Computed values

Calculations on BaRh2P2 (I4/mmm) with DFT-r2SCAN yield a density of 6.78 g/cm³, an energy above competing phases of -95 meV/atom, a cohesive energy of 5.04 eV/atom and a states at Fermi level of 0.65 per eV per atom.

With DFT-r2SCAN, we obtain for PtAu3Al8 (Pm-3m) a width of the clear window above the lowest plasmon of 0.00 eV, a width of the hyperbolic range of photon energy of 0.00 eV, a chroma C* of 62, a lightness L* of 86, a redness a* of 2 and a yellowness b* of 62.

Calculations on LaAcAl2O6 (Fm-3m) with DFT-r2SCAN yield a formation energy of -3.60 eV per atom.

With DFT-HSE06, we obtain for ordered In0.5Al0.5O (I-42d) a formation energy of -2.06 eV per atom.

Calculations on OsB2 (P63/mmc) with DFT-PBEsol yield a bulk modulus of 342 GPa, a shear modulus of 198 GPa and a Young's modulus of 498 GPa. In experiments on OsB2 (Pmmn), the bulk modulus is 343 GPa (equation of state) and the Young's modulus is 410 GPa.

With DFT-r2SCAN, we obtain for PdBi (P63/mmc) a share of sunlight that a flat surface absorbs of 26 %, a plasmonic quality −ε1/ε2 at 800 nm of 1.18, a reflectance at 800 nm of 80 % and a transmittance of daylight through a film 10 nm thick of 29 %.

Calculations on BaCu2Ga (R-3m) with phonons alone in r2SCAN, at 300 K yield a mean free path of electrons at 300 K in r2SCAN of 6.3 nm.

With the Bethe-Salpeter equation (on r2SCAN's bands), we obtain for Al(NH3)2Br3 (C2/m) a total oscillator strength of the first bright exciton of 0.85 per nm³, a height of the lowest singlet exciton above the lowest triplet of 363.1 meV, a best-polarised oscillator strength of the first bright exciton of 2.5 per nm³, a binding energy of the lowest singlet exciton by the Bethe-Salpeter equation of 1.198 eV and a height of the first bright exciton above the lowest singlet of 0.000 meV.

With r2SCAN+rVV10, we obtain for ordered Ge0.875Si0.125 (P-43m) a net magnetic moment of 0.00 μB per atom.

With DFT (LDA), we obtain for IrBe2B2 (P4/nmm) a depth of absorption at 30.4 nm by TDDFT of 24.1 nm, a depth of absorption at 58.4 nm by TDDFT of 7.8 nm, a reflectance at 30.4 nm by TDDFT of 1.16 % and a reflectance at 58.4 nm by TDDFT of 29.0 %.

With a calculation of effective masses (r2SCAN on HSE06's structure, without spin-orbit coupling), we obtain for orthorhombic Ca2Si (Pnma) a mean hole mass of 0.57 mₑ, a density-of-states mass of the electrons of 0.39 mₑ, an electron mass in the lightest direction of 0.14 mₑ, an electron mass in the heaviest direction of 0.72 mₑ, an electrons' distance to the next band at their edge of 0.80 eV and a density-of-states mass of the holes of 0.92 mₑ.

With DFT-r2SCAN, we obtain for Ga2(CN2)3 (R-3c) a volume of 11.4 Å³ per atom.

With r2SCAN+rVV10, we obtain for MgSb2Te3I2 (P-3m1) a net magnetic moment of 0.00 μB per atom.

With DFT-PBEsol, we obtain for Sc2Mo2AlC2N (P63/mmc) a theoretical band gap of 0.00 eV.

With r2SCAN, of the electrons alone, we obtain for TlBiS2 (R-3m) a birefringence of 0.080 and a refractive index of 3.605.

With r2SCAN+rVV10, we obtain for TlPt2S3 (P-3m1) a density of 8.98 g/cm³, an energy above competing phases of -34 meV/atom and a cohesive energy of 4.50 eV/atom.